First-principles data

## ordered Hg0.25Zn0.75Se (space group P3m1), silver dopant on a mercury site, site fraction 1/4
PBEsol+D3 results
remark: doubtful: it includes the strain energy of another functional's geometry
substitution energy: 0.47 eV

## NaYP2S6 (space group P-1), neutral missing sulfur atom (site 3 of 6), 40-atom host supercell
hybrid DFT (HSE06) results
calculated width of the largest electronic gap close to E_F: 3.428 eV
calculated highest occupied to lowest unoccupied eigenvalue gap: 3.428 eV

## Na2CdBr4 (space group Cmmm), Pb substituting for Na, 1 in 8
hybrid DFT (HSE06) results
calculated width of the largest electronic gap close to E_F: 3.845 eV
calculated highest occupied to lowest unoccupied eigenvalue gap: 0.000 eV

## tetragonal BiOCl (space group P4/nmm), sheet, 2 layers
r2SCAN+D3(BJ) results
calculated energy band gap: 3.09 eV
experiment: bulk BiOCl (P4/nmm): band gap = 3.23 eV (powder, diffuse reflectance)

## La3Cu2 (space group I4/mmm), (101) slab, 7.1 Å thin film
DFT (r2SCAN) results
E_vac − E_F: 3.20 eV

## Y3CuAl3Si2 (space group P-62m)
DFT (LDA) results
remark: doubtful: it includes the strain energy of another functional's geometry
formation energy from the elements: -0.70 eV atom⁻¹

## Li6NCl3 (space group P-3m1)
DFT (r2SCAN) results
electron effective mass: 0.48 m0

## Pt2Fe3Si2 (space group C2/m)
hybrid DFT (HSE06) results
remark: doubtful: it relaxed to a cell whose proportions differ from the given one's by over 8%
cell volume per atom: 13.5 Å³ per atom

## alpha-Cu3V2O8 (space group P-1), bismuth dopant on a vanadium site, site fraction 1/4
DFT (r2SCAN) results
remark: doubtful
total magnetization of the cell: 4 Bohr magnetons
largest atomic spin magnetic moment: 0.692 Bohr magnetons

## Ga3AlPSb3, (11-20) film, approximately 8 Å thick, indexed in the unit cell of the ordered structure
hybrid DFT (HSE06) results
calculated minimum direct band gap: 1.758 eV

## Ba3SiCl2 (space group Immm), neutral Cl vacancy, 30-atom cell
BEEF-vdW results
total magnetization of the cell: 1.06 Bohr magnetons
largest atomic spin magnetic moment: 0.018 Bohr magnetons

## ordered W0.4Mo0.6Se2, tantalum dopant on a molybdenum site (site 3 of 3) in a sheet, dopant: Ta, 16.7%
TASK results
E_vac − E_F: 5.32 eV

## Ta3VO10 (space group P1)
DFT (r2SCAN) results
direction-averaged hole mass m_h (harmonic mean): 3.908 m0
energy relative to the composition-weighted average of Ta2O5 and V2O5 in their C2/c forms: 17.72 meV/atom

## Na2AgCl3 (space group I4/mmm), neutral oxygen interstitial, 30-atom host supercell
DFT (r2SCAN) results
calculated width of the largest electronic gap close to E_F: 2.617 eV
calculated highest occupied to lowest unoccupied eigenvalue gap: 2.617 eV

## B2 VRu, chromium dopant on a vanadium site, dopant: Cr, 25%
DFT (r2SCAN) results
density of states within about 0.4 eV of the Fermi energy: 0.892 states/eV per atom
spin polarisation in the vicinity of the Fermi level: 58.89 %
total magnetization of the cell: 4.506 Bohr magnetons
largest atomic spin magnetic moment: 2.967 Bohr magnetons

## Ti2CoZn (space group P4/mmm), (110) slab, 6.3 Å thin film
SOGGA results
density of states within about 0.2 eV of the Fermi energy: 1.034 states/eV per atom
spin polarisation in the vicinity of the Fermi level: 15.09 %
largest atomic spin magnetic moment: 0.949 Bohr magnetons

## Hg2ZnO3 (space group Cmc21)
MACE-MPA-0+D3(BJ) (machine-learned potential) results
arithmetic mean of the Voigt and Reuss shear moduli: 15.95 GPa
polycrystalline Young's modulus (Hill): 45.54 GPa
polycrystalline Poisson's ratio ν (Hill average): 0.428
polycrystalline longitudinal sound velocity: 3.762 km/s
transverse wave speed c_T in a polycrystalline solid: 1.336 km/s
θ_D from elastic constants: 179.6 K

## Pt4NiAg (space group P4/mmm), (110) surface, 7.8 Å film
HSE03 results
density of states within about 0.2 eV of the Fermi energy: 0.453 states/eV per atom
spin polarisation in the vicinity of the Fermi level: -5.43 %
largest atomic spin magnetic moment: 1.404 Bohr magnetons

## Zn5S2SeTe2 (space group Cm), (010) slab, 8.1 Å thin film
DFT (LDA) results
CBM depth below vacuum: 3.70 eV

## Fe15GaGe4 (space group P4/mmm)
DFT-PBEsol results
density of states within about 0.4 eV of the Fermi energy: 0.823 states/eV per atom
spin polarisation in the vicinity of the Fermi level: -51.06 %
arithmetic mean of the Voigt and Reuss shear moduli: 78.65 GPa
polycrystalline Young's modulus (Hill): 209.6 GPa
elastic constant C11: 260.7 GPa
elastic constant C12: 182.6 GPa

## CuAgB2C8N8 (space group F-43m)
hybrid DFT (HSE06) results
E_onset (α = 10 μm⁻¹): 4.876 eV
reflectivity R(λ = 589 nm): 5.534 %
refractive index n (λ = 589 nm): 1.615
k (589 nm): 0.000
refractive index n (λ = 193 nm): 1.708
k (193 nm): 0.377

## Co2PdNi2 (space group I4/mmm), (110) slab, 5.4 Å thin film
hybrid DFT (HSE06) results
remark: doubtful: the cells may be in different spin or electronic states, so their differences needn't come from the stated change
density of states within about 0.2 eV of the Fermi energy: 0.233 states/eV per atom
spin polarisation in the vicinity of the Fermi level: -11.30 %
largest atomic spin magnetic moment: 2.485 Bohr magnetons

## Ti3ZnC (space group R-3m)
hybrid DFT (HSE06) results
density of states within about 0.4 eV of the Fermi energy: 0.420 states/eV per atom

## HfSnPtS6, sheet
N12 results
CBM depth below vacuum: 4.83 eV